{"formula": "orthorhombic Au4Pt2Rh3", "sg": "Fmm2", "xc": "GGA-PBEsol", "volume per atom [Å^3/atom]": 15.4}
{"formula": "tetragonal Al3Rh4Ti", "sg": "P4/mmm", "xc": "r²SCAN", "volume per atom [Å^3/atom]": 13.6}
{"formula": "Ta2Ti3VC3", "sg": "P3m1", "xc": "PET-OMAD-S (machine-learned potential)", "volume per atom [Å^3/atom]": 12.8}
{"formula": "tetragonal AsBrCd2", "sg": "I-42d", "xc": "PET-OMAD-S (machine-learned potential)", "volume per atom [Å^3/atom]": 30.5}
{"formula": "trigonal BiNOTh2", "sg": "P3m1", "xc": "GGA-PBEsol", "volume per atom [Å^3/atom]": 21.5}
{"formula": "cubic Co2PbSc", "sg": "Fm-3m", "xc": "HSE06", "remark": "doubtful", "volume per atom [Å^3/atom]": 17.1}
{"formula": "monoclinic HIK2Se", "sg": "P21/m", "xc": "r2SCAN+D3(BJ)-ATM", "volume per atom [Å^3/atom]": 32.3}
{"formula": "rhombohedral Ga2In", "sg": "R-3m", "xc": "r2SCAN+SOC", "volume per atom [Å^3/atom]": 22.9}
{"formula": "orthorhombic AuInNiPd", "sg": "Pmmm", "case": "(001)-plane biaxial strain: -2%", "xc": "OFR2", "volume per atom [Å^3/atom]": 15.0}
{"formula": "hexagonal CGeHfZr", "sg": "P-6m2", "xc": "r²SCAN", "volume per atom [Å^3/atom]": 16.2}
{"formula": "monoclinic Cl5F3Pd2", "sg": "Cm", "case": "(001)-plane biaxial strain: -3.6%", "xc": "GGA-PBEsol", "volume per atom [Å^3/atom]": 18.1}
{"formula": "trigonal AlAsPSc", "sg": "P3m1", "xc": "GGA-PBEsol", "volume per atom [Å^3/atom]": 24.1}
{"formula": "rhombohedral BiIn2Se", "sg": "R-3m", "xc": "optB86b-vdW", "volume per atom [Å^3/atom]": 28.0}
{"formula": "tetragonal SbScZn2", "sg": "I4/mmm", "xc": "r2SCAN+SOC", "volume per atom [Å^3/atom]": 19.4}
{"formula": "PtSSe", "sg": "P3m1", "case": "at 4 GPa", "xc": "rVV10", "volume per atom [Å^3/atom]": 18.9}
{"formula": "cubic AuHf2Pd", "sg": "Fm-3m", "xc": "HSE06", "volume per atom [Å^3/atom]": 19.0}
{"formula": "tetragonal CdGaZr4", "sg": "I422", "xc": "r²SCAN", "volume per atom [Å^3/atom]": 21.4}
{"formula": "RaAlInTe4", "sg": "I222", "case": "+1.2% uniaxial strain along [100]", "xc": "HSE06", "volume per atom [Å^3/atom]": 38.9}
{"formula": "cubic RhY2", "sg": "Fm-3m", "xc": "SevenNet-0 (machine-learned potential)", "volume per atom [Å^3/atom]": 26.7}
{"formula": "monoclinic NaS", "sg": "C2/m", "measured": "NaS (R-3m): volume = 26.23 Å³/atom (diffraction)", "xc": "HSE06", "volume per atom [Å^3/atom]": 21.2}
{"formula": "cinnabar CdTe", "measured": "CdTe (F-43m): volume = 34.01 Å³/atom (diffraction)", "xc": "B1WC", "volume per atom [Å^3/atom]": 30.1}
{"formula": "orthorhombic AsGa4PSb2", "sg": "Pmm2", "case": "uniaxial strain ε = +0.75% along [010]", "xc": "vdW-DF3-opt2", "volume per atom [Å^3/atom]": 25.4}
{"formula": "trigonal AlN3Sc2", "sg": "P-3m1", "case": "(0001)-plane biaxial strain: -1%", "xc": "r²SCAN", "volume per atom [Å^3/atom]": 10.2}
{"formula": "EuGe2-type BaSi2", "measured": "volume = 25.20 Å³/atom (diffraction)", "xc": "LDA", "volume per atom [Å^3/atom]": 24.0}